Simulation summary

Calculations on Cu3GaTe4 [I-42m] with GGA-PBEsol yield an elastic modulus C33 of 72.47 GPa, an elastic modulus C44 of 19.31 GPa, a Poisson's ratio (Voigt–Reuss–Hill average) of 0.400, a longitudinal sound speed in the polycrystalline material of 3.543 km/s, a v_t (polycrystal) of 1.449 km/s and a Debye temperature from elastic constants of 166.1 K.
Calculations on monoclinic Lu2SSe2 [C2, No. 5] with PBEsol+D3(BJ) (remark: doubtful: it includes the strain energy of another functional's geometry) yield an energy relative to the Immm ordering of 2.994 meV per atom.
With GGA-PBEsol, we obtain for KCdBiBr6 [P312] (remark: doubtful: two programs disagree under PBEsol) an electron effective mass of 0.61 mₑ.
With r²SCAN, we obtain for tetragonal PbGe3 [P-4m2, No. 115] (-1% biaxial strain in the (110) plane) a lattice parameter along the a axis of 4.222 Å, a lattice parameter c of 6.014 Å, a volumetric mass density of 6.587 g/cm3, an average nearest-neighbor distance of 2.551 Å, a minimum distance from Ge to its nearest neighbors of 2.507 Å and a distance from Ge to its farthest first-shell neighbor of 2.682 Å.
Calculations on cinnabar-type HgSe with r2SCAN+D3(BJ) yield an average volume per atom of 26.4 Å3/atom. As measured, HgSe (F-43m) has a volume of 27.98 Å³/atom (diffraction).
Calculations on C6H2B2Cl2Se4 [P-1] with r2SCAN+D4 yield an average volume per atom of 19.3 Å3/atom.
Calculations on orthorhombic MnB4 [Pnnm, No. 58] with PBEsol+DMFT yield a maximum dynamically screened moment of a d shell in the paramagnetic state of 0.443 μB, a highest instantaneous on-site magnetic moment of the d electrons of 1.793 μB and a quasiparticle mass enhancement 1/Z of 1.883.
Calculations on orthorhombic ZrNiGe [Pnma, No. 62] with r²SCAN yield a lattice parameter along the a axis of 6.560 Å, a unit-cell edge length b of 3.880 Å, a lattice parameter c of 7.327 Å, a volumetric mass density of 7.927 g/cm3, an average nearest-neighbor distance of 2.520 Å and a minimum distance from Ni to its nearest neighbors of 2.404 Å. As measured, it has a = 6.553, b = 3.883, c = 7.36 Å (quoted from experiment, on the paper's own axes).
Calculations on cubic AuCu7 [Fm-3m, No. 225] with GGA-PBEsol yield a min. optical phonon freq. at Γ (imag. as negative) of 87.48 cm-1.
Calculations on hexagonal MnB2 [P6/mmm, No. 191] (-1.2% uniaxial strain along [0001]) with LDA yield an average volume per atom of 7.1 Å3/atom. Experimentally, unstrained MnB2 (P6/mmm) has a volume of 7.93 Å³/atom (diffraction).
With HSE, we obtain for orthorhombic CsErCdTe3 [Cmcm, No. 63] (+1.5% uniaxial strain along [001]) (remark: doubtful) a calculated energy band gap of 2.07 eV.
With GGA-PBEsol, we obtain for monoclinic Co3AgSn3 [Cm, No. 8] a d_avg (Co site to first-shell neighbours) of 2.603 Å.
Calculations on monoclinic RbK2Tl3I6 [C2/m, No. 12] with TASK yield a directional harmonic mean hole mass ⟨1/m_h*⟩⁻¹ of 1.466 mₑ.
Calculations on orthorhombic Bi2S3 [Pccn, No. 56] (+1.6% biaxial strain in the (001) plane) with r²SCAN yield an average volume per atom of 30.2 Å3/atom. When unstrained Bi2S3 (Pnma) is measured, the volume is 24.91 Å³/atom (diffraction).
With r²SCAN, we obtain for orthorhombic Rb2PbSe2 [Ibam, No. 72] an enthalpy of formation of -1.03 eV per atom.
Calculations on tetragonal TlCuSe [P4/nmm, No. 129] with optB88-vdW (remark: doubtful: it relaxed to a cell whose proportions differ from the given one's by over 8%) yield a calculated minimum vertical band gap of 0.660 eV.